| formula | symmetry | case | expt. | functional | remark | atomic volume [Å^3/atom] |
|---|---|---|---|---|---|---|
| trigonal Zr3Pt2S7Se3 | P3m1, No. 156 | - | - | r2SCAN+D3(BJ) | - | 21.8 |
| tetragonal Ca2Cu2ZnO2S2 | I4/mmm, No. 139 | ε_biax = -3% in the (100) plane | - | SevenNet-l3i5+D3(BJ) (machine-learned potential) | - | 13.6 |
| cubic MoReIrGe | F-43m, No. 216 | - | - | DFT-LDA | - | 14.5 |
| monoclinic PbCuSbTe3 | P2_1/m, No. 11 | - | - | MACE-MPA-0 (machine-learned potential) | - | 32.2 |
| tetragonal CdHg2ZnTe4 | I-4, No. 82 | ε_biax = -1.6% in the (001) plane | - | GGA-PBEsol | - | 32.3 |
| monoclinic AuBi2F8 | C2/m, No. 12 | - | - | GGA-PBEsol | - | 14.2 |
| tetragonal VNi3Se4 | P-42m, No. 111 | ε_biax = +1% in the (001) plane | - | GGA-PBEsol | - | 18.5 |
| 1T-NbSe2 | P-3m1 | - | NbSe2 (P-6m2): volume 22.24 Å³/atom (diffraction) | r2SCAN+D3(BJ) | - | 21.9 |
| orthorhombic BaSi2 | Pnma | +0.75% biaxial strain in the (010) plane | unstrained BaSi2 (Pnma): volume 29.03 Å³/atom (diffraction) | r²SCAN | - | 29.8 |
| tetragonal Nb3MnFe2 | P4/mmm, No. 123 | - | - | SevenNet-l3i5 (machine-learned potential) | - | 14.2 |
| hexagonal tantalum nitride | P-62m, No. 189 | +3% [1-100] uniaxial strain | unstrained TaN (P-62m): volume 11.34 Å³/atom (diffraction) | MACE-MPA-0 (machine-learned potential) | - | 11.2 |
| tetragonal MgCdPbHgSe4 | I-4, No. 82 | under 4.5 GPa pressure | - | HSE | - | 28.4 |
| orthorhombic Nb2SbO7F | Cmmm, No. 65 | ε_biax = +1.5% in the (001) plane | - | HSE | - | 12.2 |
| monoclinic Pt2MoTeSe5 | Cm, No. 8 | - | - | GGA-PBEsol | - | 21.1 |
| cubic MgMn3Te4 | P-43m, No. 215 | - | - | r²SCAN | not the ground state | 32.8 |
| trigonal Sc6SeTe8 | P3m1, No. 156 | ε_biax = +2% in the (0001) plane | - | rev-vdW-DF2 | - | 29.7 |
| tetragonal Nb5MnIr4 | P4/mmm, No. 123 | - | - | HSE | - | 15.4 |
| rhombohedral Ag3AsSe3 | R3c, No. 161 | - | volume 23.06 Å³/atom (diffraction) | r²SCAN | - | 23.9 |
| GeSi7 | R-3m | +0.8% biaxial strain in the (0001) plane | - | GFN1-xTB (tight binding) | - | 23.6 |
| hexagonal Ti2S | P6_3/mmc, No. 194 | - | Ti2S (Pnnm): volume 14.72 Å³/atom (diffraction) | r2SCAN+SOC | - | 16.1 |
| HfZrTiSe6 | Cm | +1% uniaxial strain along [100] | - | rev-vdW-DF2 | - | 23.9 |
| monoclinic MnPtO4 | C2/m, No. 12 | - | - | r2SCAN+D3(BJ) | - | 11.2 |
| PbBi2O6 | P-31m | at 7.5 GPa | - | r²SCAN | - | 14.8 |
| rutile-type nickel fluoride | - | - | volume 11.11 Å³/atom (diffraction) | r²SCAN | - | 11.0 |